Simulation summary

HSE06 gives a boron-on-carbon substitution in Ag1 C1 Ca2 Ni1 (P4/mmm) (on 1 of 6 sublattice sites) an electronic DOS in a window of about ±0.4 eV centered on the Fermi energy of 0.301 states/eV per atom.
BLYP gives Ba1 Rh2 Sn1 (101̄0) (P6₃/mmc) (film thickness 7.9 Å) (remark: doubtful: it includes the strain energy of another functional's geometry) a surface energy per unit area of 1.07 J/m2.
r²SCAN predicts that a nitrogen-on-oxygen substitution (site 4 of 4) in Ge1 O8 Sn3 (Pmmm) (on 1 of 16 sublattice sites) has a substitution energy E_sub of 4.68 eV.
r2SCAN+D4 predicts that a neutral Cu interstitial in Na3HgF6 (R3) (30-atom cell) has an electronic DOS in a window of about ±0.4 eV centered on the Fermi energy of 0.032 states/eV per atom, a spin polarization near EF of -22.46 %, a total magnetic moment per cell of 2 Bohr magnetons and a maximum spin magnetic moment on a single atom of 1.194 Bohr magnetons.
r²SCAN predicts that a neutral N vacancy (site 2 of 2) in Sr3MnN3 (Cmcm) (28-atom cell) has a total magnetic moment per cell of 1 Bohr magnetons and a maximum spin magnetic moment on a single atom of 2.819 Bohr magnetons.
r²SCAN gives Ir substituting for Pt (site 3 of 4) in Mg2RuPt9 (P4/mmm) (1 in 18) an electronic DOS in a window of about ±0.4 eV centered on the Fermi energy of 0.897 states/eV per atom.
HISS+SOC gives lithium niobite (112̄0) (R3m) (film thickness 5.8 Å) an electron affinity of 2.40 eV.
PBEsol predicts that calcium metaniobate (C2/m) has a mean atomic volume of 13.6 Å3/atom. Experiment gives CaNb2O6 (Pbcn) a volume of 12.41 Å³/atom (diffraction).
OFR2 gives La3In5 (Cmcm) an electronic DOS in a window of about ±0.4 eV centered on the Fermi energy of 0.737 states/eV per atom.
RS-DDH gives a neutral Cl vacancy in Sb3O4Cl (P2/c) (32-atom cell) (remark: doubtful: the result may have an error that comes from the set-up or the analysis) a maximum spin magnetic moment on a single atom of 0.051 Bohr magnetons.
PBEsol predicts that Al1 Ga3 S2 Se4 (P1) (remark: doubtful: it relaxed to a cell whose proportions differ from the given one's by over 8%) has a bulk modulus K of 32 GPa.
PBEsol gives Ni2 Pd1 Sc3 (P4/mmm) a c33 of 169.4 GPa, a c44 of 50.87 GPa, a νH of 0.338, a polycrystalline longitudinal sound velocity of 5.379 km/s, a S-wave velocity of the polycrystalline material of 2.663 km/s and a Debye temperature from elastic constants of 353.4 K.
r²SCAN predicts that L21 TiMn₂Al (remark: doubtful) has an electronic DOS in a window of about ±0.4 eV centered on the Fermi energy of 0.617 states/eV per atom, a spin polarization near EF of -12.23 % and a maximum spin magnetic moment on a single atom of 2.469 Bohr magnetons.
SCAN+rVV10 gives Ge substituting for N in Al2NP (P-4m2) (1 in 8) an electronic DOS in a window of about ±0.4 eV centered on the Fermi energy of 0.094 states/eV per atom.
MACE-MPA-0+D3(BJ) (machine-learned potential) predicts that Ge1 Mg2 O8 Sn2 (C2) has a G_VRH of 54.57 GPa, an E_VRH of 143.4 GPa, a highest Γ-point phonon frequency of the simulation cell of 667.8 cm⁻¹, a Mg₂Ge₃O₈–Mg₂Sn₃O₈ mixing energy (C2/m endmembers as reference) of 18.88 meV per atom, a νH of 0.314 and a polycrystalline longitudinal sound velocity of 6.213 km/s.
r2SCANh gives a neutral Mg vacancy in MgPbSnS3 (P3m1) (24-atom cell) a calculated widest gap in the density of states around EF of 1.192 eV and a calculated occupied-unoccupied gap of 1.192 eV.